Calculations on NiFe [Pm$\bar{3}$m] (at 7.5 GPa) with EAM (force field) (remark: without LO-TO splitting) yield a highest zone-center phonon frequency of 293 cm⁻¹.
Calculations on Ta2O5 [I4/mmm] (at 5 GPa) with HSE06@PBE yield a theoretical band gap of 3.57 eV. As measured, Ta2O5 (phase not stated) at ambient pressure has a band gap of 3.9 eV.
With PBE+D3(BJ), we obtain for face-centered cubic Au an elastic constant C44 of 37.99 GPa, a Poisson's ratio (Hill average) of 0.425, a longitudinal speed of sound in a polycrystal of 3.232 km/s, a transverse speed of sound in a polycrystal of 1.169 km/s and an elastic Debye temperature of 152.2 K. Experimentally, it has a C44 of 42 GPa (fcc), a Poisson's ratio of 0.42, a longitudinal speed of sound of 3.24 km/s (approximate), a transverse speed of sound of 1.2 km/s (polycrystal, 295 K) and a Debye temperature of 162 K (fcc).
Calculations on Rb$_2$K$_3$Cl$_5$ [C2/m] with DFT-PBEsol yield a shortest distance from Rb to its first shell of neighbours of 3.273 Å and a longest distance from Rb to its first shell of neighbours of 3.353 Å.
With HSE06+D3(BJ)-ATM, we obtain for MoTiNb2O8 [Cm] (remark: not the ground state) a net magnetic moment of 0.21 μB per atom.
Calculations on CoCu [P$\bar{6}$m2] with PET-OMat-S (machine-learned potential) yield a shear modulus (Hill average) of 65.43 GPa, a Young's modulus (Hill average) of 174.1 GPa, an elastic constant C11 of 290.5 GPa, an elastic constant C12 of 159.5 GPa, an elastic constant C13 of 88.21 GPa and an elastic constant C33 of 295.2 GPa.
Calculations on LiMgN [P4$_2$/mmc] with DFT-PBEsol yield a mean electronic relative permittivity of 5.105, a long-wavelength refractive index (mean over directions) of 2.259 and a birefringence (extraordinary less ordinary index) of -0.025.
With HSE06@PBE, we obtain for Mg$_4$SeTe$_3$ [P3m1] (+1% biaxial strain in the (0001) plane, other dimensions held) a theoretical smallest direct gap of 2.669 eV.
Calculations on BaCd$_2$P$_2$ [P$\bar{3}$m1] (on the lattice of BaCd2As2) with DFT-PBE yield a theoretical band gap of 0.42 eV. Experiment gives unstrained BaCd2P2 (P-3m1) a band gap of 1.46 eV (powder, photoluminescence).
Calculations on gamma-Ge3N4 [Fd-3m] with SevenNet-l3i5 (machine-learned potential) yield a bulk modulus of 217 GPa. In the lab, it shows a bulk modulus of 322 GPa (laser ultrasonics).
With SCAN, we obtain for SrFe$_2$P$_4$O$_{14}$ [P$\bar{1}$] (spins ferromagnetic) a largest spin moment on one atom of 4.228 μB.
With DFT-PBEsol, we obtain for GaAlNAs [P3m1] (-0.8% biaxial strain in the (0001) plane) a volume of 16.3 Å³ per atom.
Calculations on CuZn$_3$O$_4$ [C2/m] with SevenNet-l3i5 (machine-learned potential) yield a lowest optical phonon at the zone centre (negative if imaginary) of 24.11 cm⁻¹.
Calculations on Li2TaNbO6 [P4/m] with DFT-PBE (remark: without LO-TO splitting) yield a highest zone-center phonon frequency of 855 cm⁻¹.
With hybrid DFT (HSE06), we obtain for Ga4As3P [P-43m] a theoretical band gap of 1.72 eV. When Ga4As3P (alloy, F-43m) is measured, the band gap is 1.72 eV (film, photoluminescence).
Calculations on LiBi [P4/mmm] with DFT (r2SCAN) yield a density of states within about 0.2 eV of the Fermi level of 0.314 states/eV per atom and a mean Fermi velocity of 13.72 10⁵ m/s.
Calculations on Mg4SSeTe2 [P-42m, tetragonal] with DFT (LDA) yield a lowest optical phonon at the zone centre (negative if imaginary) of 56.31 cm⁻¹.
With DFT-PBEsol, we obtain for In4YSc3N8 [P3m1] a theoretical band gap of 1.00 eV.
Calculations on ScBPAs [R3m] with DFT (r2SCAN) yield a hole mass (harmonic mean over directions) of 0.515 m_e.
With DFT (r2SCAN), we obtain for β-Si$_3$N$_4$ [P6$_3$/m] (at 6 GPa) a theoretical smallest direct gap of 5.296 eV. Experimentally, Si3N4 (cubic spinel, Fd-3m) at ambient pressure has a band gap of 4.8 eV (powder, soft X-ray absorption and emission spectroscopy).
With DFT (LDA), we obtain for W4SSe7 [P3m1] (+2.4% biaxial strain in the (0001) plane, other dimensions held) a theoretical band gap of 0.45 eV.
With vdW-DF-cx, we obtain for ScLuO$_3$ [I4/mcm] a volume of 13.1 Å³ per atom.
Calculations on V$_2$TaNbO$_8$ [C222] with DFT-PBE yield a lattice constant a of 5.508 Å, a lattice constant b of 9.837 Å, a lattice constant c of 5.508 Å, a density of 5.605 g/cm³, a mean distance to the nearest neighbour of 1.990 Å and a shortest distance from O to its first shell of neighbours of 1.982 Å.
Calculations on Cs$_2$CdSe$_2$O$_6$ [R$\bar{3}$m] with HSE06@PBE yield a theoretical smallest direct gap of 5.520 eV.
With DFT-PBEsol, we obtain for rhombohedral Al4C3 [R-3m] (+3% biaxial strain in the (11-20) plane) a strain normal to the (11-20) plane of -1.415 %.
Calculations on CuRh2N2Cl2 [R3m] with PET-OMAD-S (machine-learned potential) yield a shear modulus (Hill average) of 34.64 GPa, a Young's modulus (Hill average) of 94.83 GPa, an elastic constant C11 of 184.6 GPa, an elastic constant C12 of 91.71 GPa, an elastic constant C13 of 83.11 GPa and an elastic constant C33 of 199.4 GPa.
With PBEsol+D3(BJ), we obtain for cesium sodium bismuth fluoride (Cs2NaBiF6) [#225] (at the lattice parameters of Cs2CuBiF6) a hole mass (harmonic mean over directions) of 5.573 m_e.
Calculations on CuP$_2$ [P2$_1$/c] (-0.5% biaxial strain in the (010) plane) with DFT-PBE yield an energy relative to the unstrained cell of 0.614 meV/atom.
With DFT-PBEsol, we obtain for Pd [I4/mmm] a density of 12.06 g/cm³, a mean distance to the nearest neighbour of 2.680 Å, a lattice constant a of 3.221 Å, a lattice constant c of 2.824 Å and a mean distance from the Pd site to its 10 nearest neighbours of 2.709 Å. When Pd (Fm-3m) is measured, the density is 12.02 g/cm³ (at STP).
With DFT (r2SCAN), we obtain for SrCN2 [R-3m] (on the lattice of CaCN2) a lowest optical phonon at the zone centre (negative if imaginary) of 283.3 cm⁻¹.
Calculations on In$_8$PAs$_7$ [I$\bar{4}$2m] with GFN1-xTB (tight binding) (remark: without LO-TO splitting) yield a highest zone-center phonon frequency of 328 cm⁻¹.
With SevenNet-l3i5 (machine-learned potential), we obtain for Li$_{16}$Sb$_2$N$_8$O [R$\bar{3}$] a formation energy of -0.61 eV per atom.